Computed values

Formula & Space group & experiment & Theory & Result \\
\hline
CaPb$_2$GeS$_4$ & R$\bar{3}$m, no. 166 & - & HSE06 & theoretical direct gap E$_g$^dir 1.23 eV \\
LiSr$_2$AgH$_6$ & Fm$\bar{3}$m, no. 225 & - & r2SCAN+rVV10 & theoretical VBM–CBM gap 1.11 eV \\
cotunnite-type SnCl2 & Pnma & - & r2SCAN+rVV10 & ω$_{max}$(Γ) without LO-TO splitting 254 cm-1; Raman shift of the strongest line from 120 to 400 cm⁻¹ 202 cm-1; Raman scattering efficiency of the strongest peak in the 120–400 cm⁻¹ range 634.9 10⁻⁹ per cm and steradian; combined scattering efficiency of all Raman peaks from 120 to 400 cm⁻¹ (longitudinal optical phonons omitted) 1590.4 10⁻⁹ per cm and steradian; peak area of the strongest Raman mode in the 120–400 cm⁻¹ region normalized to the area of the entire spectrum 27 % \\
Y$_3$AsS$_2$ & P$\bar{3}$m1, no. 164 & - & PBEsol & formation energy from the elements -1.98 eV atom⁻¹ \\
MgZnPI & Pna2$_1$, no. 33 & - & r2SCAN & net magnetization 0.00 μB per atom \\
GaSe & P$\bar{3}$m1, no. 164 & GaSe (P63/mmc): volume 24.13 Å³/atom (diffraction) & r2SCAN+D4 & mean atomic volume 24.7 Å^3/atom \\
Pt$_3$Pb$_2$Te$_2$ & P$\bar{3}$m1, no. 164 & - & r2SCAN+rVV10 & formation energy from the elements -0.31 eV atom⁻¹ \\
SbTeI & C2/m, no. 12 & SbTeI (phase not stated): optical gap 1.25 eV (along c, E parallel to c) & derived from G0W0@r2SCAN & bandgap calculated with G0W0 1.39 eV \\